With DFT-r2SCAN, we obtain for LaO3 (lanthanum oxide) in No. 63 a theoretical band gap E_g of 0.00 eV.
With HSE06+D3(BJ), we obtain for VS3 in P-1 (+4.5% shear strain between [100] and [010]) (remark: doubtful) a theoretical band gap E_g of 1.33 eV.
Calculations on WAlSe4 (tungsten aluminum selenide) in No. 47 with DFT-r2SCAN yield a formation energy of -0.37 eV atom⁻¹.
With optB88-vdW, we obtain for Al2C6Cl10N2S4 in No. 2 a theoretical lowest direct band-gap energy E_dir of 0.857 eV.
With DFT-PBEsol, we obtain for the Fe-Pd-Ni compound Fe2PdNi5 in No. 55 a cell volume per atom of 11.2 Å³/atom.
Calculations on the Au-Al compound Au5Al in No. 123 (-0.8% (001) biaxial strain) with DFT-HSE06 (remark: doubtful: it relaxed to a cell whose proportions differ from the given one's by over 8%) yield a cell volume per atom of 17.0 Å³/atom.
Calculations on Ti2NbMoS8 (titanium niobium molybdenum sulfide) in No. 25 (ε = +2% along [100], all other strain components zero) with r2SCAN+rVV10 yield a mean distance to the closest neighbouring atom of 2.432 Å, a smallest first-neighbour distance of sulfur of 2.417 Å and a first-shell S bond distance (max.) of 2.480 Å.
Calculations on Pt3Al in Pm-3m (-1% biaxial strain in the (111) plane) with optB88-vdW yield a cell volume per atom of 15.0 Å³/atom.
With DFT-r2SCAN, we obtain for the Fe-Rh-Ga compound FeRh2Ga3 in No. 123 (in the FeRh2Al3 lattice) a second-order elastic constant C33 of 360.9 GPa, a second-order elastic constant C44 of 114.0 GPa, a VRH Poisson's ratio of 0.300, a v_L (polycrystal) of 6.034 km s⁻¹, a transverse wave speed c_T in a polycrystalline solid of 3.227 km s⁻¹ and a Debye characteristic temperature from elastic data of 461.2 K.
With OFR2, we obtain for the V-Cu compound VCu3 in No. 123 an electronic density of states near the Fermi level (within about 0.2 eV) of 0.744 states/eV per atom and an average Fermi velocity of 3.684 10⁵ m/s.
Calculations on hcp Ru in No. 194 (+0.8% (0001) biaxial strain) with MS-PBEl yield a cell volume per atom of 13.6 Å³/atom. In experiments on unstrained Ru (P63/mmc), the volume is 13.57 Å³/atom (diffraction).
With DFT (LDA), we obtain for Na2CoSe2 (sodium cobalt selenide) in No. 72 (120° spin spiral) (remark: doubtful) an E − E(parallel-spin start) of 3.079 meV per Co atom.